First-principles data

Q: What does r2SCAN meta-GGA give for CsPbBr2Cl (space group P4/mmm) (-0.8% biaxial strain in the (100) plane)?
A: The c-axis lattice parameter is 5.614 Å, the density ρ is 4.492 g cm⁻³, the nearest-neighbor distance averaged over all atoms is 3.125 Å, the shortest Cl–neighbor distance in the first coordination shell is 2.807 Å, the longest Cl–X distance (X = first-shell neighbor) is 2.807 Å and the ε⊥ (normal to the (100) plane) is 0.225 %.

Task: estimate the DFT (PBE) result for C54 TiSi2 (space group Fddd) (+3% biaxial strain in the (010) plane).
Answer: density of electronic states g(E) within roughly 0.2 eV on either side of the Fermi level 0.399 states/eV per atom, strain energy per atom 31.60 meV per atom and mean in-plane stress σ∥ (positive = tensile) 11.02 GPa

Task: estimate the PBE0@PBE result for 3R-GaSe (+2% (0001) biaxial strain) (remark: doubtful: the step to a band edge, which was taken from another method's bands, may not hold here).
Answer: computed smallest valence-to-conduction band gap at the same k-point 1.205 eV
When unstrained GaSe (R3m) is measured, the band gap is 2.0 eV.

Task: estimate the vdW-DF2 result for rhombohedral La₂NP (space group R3̄m).
Answer: E_form -1.59 eV atom⁻¹

Task: estimate the PET-OMat-S (machine-learned potential) result for YSc2Al2N5 (space group R3m).
Answer: volume 10.9 A^3/atom

Q: What does MACE-MPA-0 (machine-learned potential) give for Ti2CN (space group P4/mmm) (+3% biaxial strain in the (001) plane)?
A: The strain energy per atom is 34.94 meV per atom and the mean in-plane stress σ∥ (positive = tensile) is 17.53 GPa.

Q: What does rVV10 give for hexagonal WReS₄ (space group P6̄m2)?
A: The volume is 18.6 A^3/atom.

Task: estimate the RPBE result for TiSi (space group Cmmm) (remark: without LO-TO splitting).
Answer: ω_max(Γ) 344 cm-1

Q: What does SevenNet-l3i5 (machine-learned potential) give for tetragonal Ba₂TiSnO₆ (space group P4/mmm) (-3% (001) biaxial strain)?
A: The strain energy per atom is 25.98 meV per atom and the mean in-plane stress σ∥ (positive = tensile) is -10.56 GPa.

Task: estimate the HSE06 hybrid DFT result for monoclinic K₃GaS₃ (space group P2₁/c).
Answer: computed smallest valence-to-conduction band gap at the same k-point 3.837 eV

Q: What does r2SCAN meta-GGA give for cubic GdRh₃B (space group Pm3̄m) (under uniaxial strain of -3.6% in the [001] direction, other dimensions fixed)?
A: The density of electronic states g(E) within roughly 0.2 eV on either side of the Fermi level is 0.505 states/eV per atom, the electron spin polarization in an energy window around EF is 9.84 % and the maximum site-projected spin moment is 6.826 μ_B.

Q: What does DFT (PBEsol) give for orthorhombic Ga₃AlN₂P₂ (space group Cmm2)?
A: The a is 7.010 Å, the cell parameter along the b axis is 7.041 Å, the c-axis lattice parameter is 4.933 Å, the density ρ is 4.448 g cm⁻³ and the nearest-neighbor distance averaged over all atoms is 2.070 Å.

Q: What does optB88-vdW give for trigonal HfSSe (space group P3̄m1)?
A: The VRH shear modulus G is 24.65 GPa, the Young's modulus (Voigt–Reuss–Hill average) is 60.50 GPa, the elastic constant C11 is 130.3 GPa, the elastic constant C12 is 26.06 GPa and the elastic constant C13 is 9.78 GPa.

Q: What does r2SCAN meta-GGA give for orthorhombic Co₃PtSi₈ (space group Cmmm)?
A: The density of electronic states g(E) within roughly 0.4 eV on either side of the Fermi level is 0.261 states/eV per atom.

Q: What does DFT (PBE) give for tetragonal Ba₃ZrTi₂Se₉ (space group P4mm)?
A: The density of electronic states g(E) within roughly 0.4 eV on either side of the Fermi level is 0.262 states/eV per atom.

Task: estimate the HSE06 hybrid DFT result for rhombohedral PbTi₂HfO₆ (space group R32).
Answer: maximum site-projected spin moment 0.637 μ_B

Q: What does rVV10 give for a nanosheet of Hf₂S₃Se?
A: The ionization potential is 6.13 eV.

Task: estimate the DFT (PBE) result for Hf2TiN3 (space group I4/mmm).
Answer: volume 11.1 A^3/atom

Task: estimate the DFT (PBEsol) result for orthorhombic PdAu₂In₃ (space group Cmmm) (-3% (100) biaxial strain, out-of-plane dimension fixed).
Answer: mean in-plane stress σ∥ (positive = tensile) -6.543 GPa

Task: estimate the DFT (PBEsol) result for orthorhombic FeCo₂NiB₂ (space group Fmm2) (-2% (100) biaxial strain).
Answer: longest B–X distance (X = first-shell neighbor) 2.127 Å and ε⊥ (normal to the (100) plane) 2.271 %

Q: What does DFT (PBE) give for monoclinic Ge₃SiO₈ (space group C2/m)?
A: The E_form is -1.85 eV atom⁻¹.

Task: estimate the DFT (PBEsol) result for rhombohedral La₂Au₄AgSn (space group R3̄m).
Answer: density of electronic states g(E) within roughly 0.2 eV on either side of the Fermi level 0.395 states/eV per atom

Task: estimate the MACE-MPA-0 (machine-learned potential) result for monoclinic PtPdCo₂Si₄ (space group Pm).
Answer: volume 13.4 A^3/atom

Task: estimate the DFT-LDA result for fcc Au.
Answer: incompressibility 197 GPa
As measured, it has a bulk modulus of 169 GPa (298 K).

Q: What does DFT (PBEsol) give for a nanosheet of SnGeO₂ (uniaxial strain of +2.4% parallel to the shortest primitive vector, no Poisson relaxation)?
A: The ionization potential is 5.44 eV.

Task: estimate the PBE+D3(BJ) result for trigonal Sn₂S₃Se (space group P3m1) (-3% (112̄0) biaxial strain).
Answer: ε⊥ (normal to the (112̄0) plane) 1.355 %

Task: estimate the DFT (PBE) result for rhombohedral AlP (space group R3̄m).
Answer: computed Eg 0.74 eV
Experimentally, AlP (zincblende, F-43m) has a band gap of 2.45 eV (298 K, indirect).

Q: What does SevenNet-0 (machine-learned potential) give for monoclinic Ba₃Al₂SnO₈ (space group Cm)?
A: The frequency of the lowest Γ-point optical mode (negative values denote imaginary frequencies) is 63.41 cm-1.

Task: estimate the GFN1-xTB (tight binding) result for trigonal GeSi₃ (space group P3m1) (cell parameters taken from SnSi₃).
Answer: frequency of the lowest Γ-point optical mode (negative values denote imaginary frequencies) 59.35 cm-1

Q: What does MACE-MPA-0 (machine-learned potential) give for tetragonal Hf₃NbN₄ (space group P4/mmm)?
A: The VRH shear modulus G is 120.3 GPa, the Young's modulus (Voigt–Reuss–Hill average) is 316.4 GPa, the elastic constant C11 is 449.1 GPa, the elastic constant C12 is 247.6 GPa, the elastic constant C13 is 165.3 GPa and the elastic constant C33 is 518.9 GPa.

Q: What does DFT (PBE) give for PdRuFe4 (space group Cmme)?
A: The volume is 13.0 A^3/atom.

Q: What does PET-OMat-S (machine-learned potential) give for orthorhombic Al₄P₃As (space group Amm2) (-2.4% (001) biaxial strain) (remark: without LO-TO splitting)?
A: The ω_max(Γ) is 432 cm-1.